Computed values

At the optB88-vdW level, PbFCl-type bismuth oxide bromide (-0.75% uniaxial strain along [100]) shows a lowest optical phonon at the zone centre (negative if imaginary) of 55.12 cm⁻¹.

At the HSE06@PBE level, ordered Hf0.5Zr0.5Se2 (space group P-4m2) (at 3 GPa) shows a calculated smallest direct gap of 1.157 eV.

At the PET-MAD-S 1.6 (machine-learned potential) level, AuCuGe2 (space group P-3m1) (+2% biaxial strain in the (10-10) plane) shows an energy relative to the unstrained cell of 5.586 meV/atom and a mean in-plane stress, positive in tension of 2.425 GPa.

According to HSEsol, SrCuN (space group P6_3/mmc) has a calculated band gap of 0.6 eV.

At the PBEsol level, MnFeCo3Ni3 (space group P-4m2) (at 6 GPa) shows a calculated band gap of 0.0 eV.

At the RPBE level, Ag2GaAlO4 (space group C2/m) (on the lattice of Na2GaAlO4) shows an electron effective mass of 0.23 electron masses.

At the PBE+U level, NaCaFeF6 (space group P-31c) shows a volume of 14 Å³ per atom.

At the PBE level, ordered Mg0.5Cd0.5F2 (space group Cmmm) (on the lattice of MgZnF4) shows a lowest optical phonon at the zone centre (negative if imaginary) of -119.2 cm⁻¹.

According to PBEsol, Pd2Ni2SnSi3 (space group Pm) has a volume of 15 Å³ per atom.

According to PBEsol, MgSiNSb (space group P3m1) (+2% uniaxial strain along [0001]) has a lowest optical phonon at the zone centre (negative if imaginary) of 115.0 cm⁻¹.

At the PET-OMat-S (machine-learned potential) level, LaPt2Si (space group R-3m) shows a shear modulus (Hill average) of 31.50 GPa, a Young's modulus (Hill average) of 86.75 GPa, an elastic constant C11 of 188.1 GPa, an elastic constant C12 of 108.8 GPa, an elastic constant C13 of 81.60 GPa and an elastic constant C33 of 152.9 GPa.

At the MACE-MPA-0 (machine-learned potential) level, CoAg (space group P-3m1) shows a lowest optical phonon at the zone centre (negative if imaginary) of 43.78 cm⁻¹.

At the PBEsol level, ZrTiS4 (space group P21/m) shows a density of 4.050 g/cm³, a mean distance to the nearest neighbour of 2.465 Å, a lattice constant a of 6.402 Å, a lattice constant b of 3.656 Å, a lattice constant c of 9.860 Å and a β of the conventional cell of 108.2 °.

According to PBEsol, calcium titanate (CaTiO3) (space group P4mm) (on the lattice of PbTiO3) has a calculated band gap of 2.3 eV. When unstrained CaTiO3 (Pnma) is measured, the band gap is 3.4 eV (ceramic, approximate).

At the HSEsol level, cubic perovskite lead hafnate (started as Pmmm) shows a calculated smallest direct gap of 3.439 eV. Experimentally, PbHfO3 (perovskite, Pbam) has a band gap of 3.4 eV (optical measurement).

At the r2SCAN level, TiTaNbRu3 (space group Amm2) (-3.6% biaxial strain in the (010) plane, other dimensions held) shows a mean distance to the nearest neighbour of 2.594 Å, a shortest distance from Ti to its first shell of neighbours of 2.528 Å and a longest distance from Ti to its first shell of neighbours of 2.658 Å.

According to optB88-vdW, 2H-tungsten diselenide (at 6 GPa) has a volume of 20 Å³ per atom. In the lab, WSe2 (P63/mmc) at ambient pressure shows a volume of 20.26 Å³/atom (diffraction).

According to LDA, KLaZr2O6 (space group P4/mmm) has a formation energy of -3.6 eV per atom.

According to PBEsol, NaZnP (space group P4/nmm) has a lowest optical phonon at the zone centre (negative if imaginary) of 113.0 cm⁻¹.

According to PBE, NaCl-type lanthanum arsenide (-2% biaxial strain in the (001) plane) (remark: doubtful) has a density of states within about 0.2 eV of the Fermi level of 0.113 states/eV per atom.

According to PBEsol, ZnCdGaIn3O8 (space group R3m) has a bulk modulus of 149 GPa.

According to SevenNet-0+D3(BJ) (machine-learned potential), Lu4Ti3O12 (space group R-3) has an elastic constant C44 of 106.9 GPa, a Poisson's ratio (Hill average) of 0.267, a longitudinal speed of sound in a polycrystal of 5.720 km/s, a transverse speed of sound in a polycrystal of 3.226 km/s and an elastic Debye temperature of 481.3 K.

According to r2SCAN, Y3Ag2HgMg3 (space group Amm2) has a calculated band gap of 0.0 eV.

At the PBE level, a sheet of ZrS2 (on the lattice of SnS2) shows an electron affinity of 5.2 eV.

At the PBE+D3(BJ) level, ordered Mg0.5Zn0.5O (space group R-3m) (+1% biaxial strain in the (0001) plane) shows a calculated band gap of 2.5 eV. When Mg0.5Zn0.5O (alloy) is measured, the band gap is 4.5 eV (film, metastable solid solution).

According to MACE-MPA-0 (machine-learned potential), half-Heusler titanium cobalt antimonide (at 2 GPa) has a volume of 17 Å³ per atom.

At the optB88-vdW level, TaSi (space group P6_3/mmc) (at 1.5 GPa) (remark: without LO-TO splitting) shows a highest zone-center phonon of 456 cm⁻¹.

According to PBE+D3(BJ), AlPN2 (space group P-6m2) has a volume of 12 Å³ per atom.

According to rev-vdW-DF2, Sc2InBN4 (space group P2/m) has an electron effective mass of 0.29 electron masses.

At the PBE level, Mg2ZrHfS6 (space group R3) (on the lattice of Mg2ZrTiS6) shows a calculated smallest direct gap of 1.976 eV.

According to PBE, NbRu3O8 (space group Cmmm) (-1.5% uniaxial strain along [100]) has a lattice constant a of 6.582 Å, a lattice constant b of 6.731 Å, a lattice constant c of 5.932 Å, a density of 6.622 g/cm³, a mean distance to the nearest neighbour of 1.968 Å and a shortest distance from Ru to its first shell of neighbours of 1.893 Å.

According to PBEsol, Li2Ni3SbO8 (space group R-3m) (+4.5% biaxial strain in the (0001) plane, other dimensions held) has a calculated band gap of 0.0 eV.